DFT results

Crystal & Space group & System & Functional & Result & experiment \\
\hline
Ca$_2$SeF$_2$ & #69 & - & HSE06 & lattice parameter a 3.797 angstrom; cell length c 12.26 angstrom; mass per unit volume 3.704 g/cm³; mean nearest-neighbour (NN) spacing 2.493 angstrom; average distance d$_{avg}$ from Se to the 20 nearest atoms 3.480 angstrom & - \\
paramontroseite VO$_2$ & - & (001)-plane biaxial strain: +1% & r2SCAN & lattice parameter a 9.374 angstrom; unit-cell edge length b 2.863 angstrom; cell length c 4.768 angstrom; mass per unit volume 4.305 g/cm³; mean nearest-neighbour (NN) spacing 1.849 angstrom; shortest bond length from V to its first coordination sphere 1.840 angstrom & VO2 (Pnma): a = 9.39, b = 2.93, c = 4.89 Å (diffraction, on the paper's own axes); unstrained VO2 (paramontroseite, orthorhombic, Pnma): density 4 g/cm³ \\
Ag$_2$Au$_2$La & #139 & - & PBEsol & lattice parameter a 4.018 angstrom; cell length c 13.21 angstrom; mass per unit volume 11.66 g/cm³; mean nearest-neighbour (NN) spacing 2.838 angstrom & - \\
CuRuHfSi$_2$ & #119 & (001)-plane biaxial strain: +0.75% & r2SCAN & lattice parameter a 3.773 angstrom; cell length c 10.27 angstrom; mass per unit volume 9.073 g/cm³; mean nearest-neighbour (NN) spacing 2.442 angstrom; shortest bond length from Hf to its first coordination sphere 2.904 angstrom; maximum distance from Hf to its first-shell neighbors 3.185 angstrom & - \\
Al$_2$MgO$_4$ & #63 & - & HSE06 & lattice parameter a 2.772 angstrom; unit-cell edge length b 9.158 angstrom; cell length c 9.359 angstrom; mass per unit volume 3.977 g/cm³; mean nearest-neighbour (NN) spacing 1.897 angstrom; average distance d$_{avg}$ from Al to the 6 nearest atoms 1.916 angstrom & a = 2.79, b = 9.213, c = 9.397 Å (single crystal, single-crystal X-ray diffraction, on the paper's own axes); Al2MgO4 (spinel, Fd-3m): density 3.58 g/cm³ (transparent ceramic) \\
half-Heusler IrTiSb & - & - & r2SCAN & lattice parameter a 6.140 angstrom; mass per unit volume 10.38 g/cm³; mean nearest-neighbour (NN) spacing 2.659 angstrom; average distance d$_{avg}$ from Ir to the 8 nearest atoms 2.659 angstrom & - \\
double perovskite WCa$_3$O$_6$ & - & (100)-plane biaxial strain: +2.4% & HSE06 & lattice parameter a 5.496 angstrom; unit-cell edge length b 5.947 angstrom; cell length c 9.945 angstrom; mass per unit volume 5.009 g/cm³; mean nearest-neighbour (NN) spacing 2.046 angstrom; shortest bond length from Ca to its first coordination sphere 2.313 angstrom & WCa3O6 (P21/c): a = 5.54, b = 5.79 Å (powder XRD, on the paper's own axes) \\
Cs$_6$OTe$_2$ & #164 & - & r2SCAN & lattice parameter a 8.226 angstrom; cell length c 6.607 angstrom; mass per unit volume 4.583 g/cm³; mean nearest-neighbour (NN) spacing 3.100 angstrom & - \\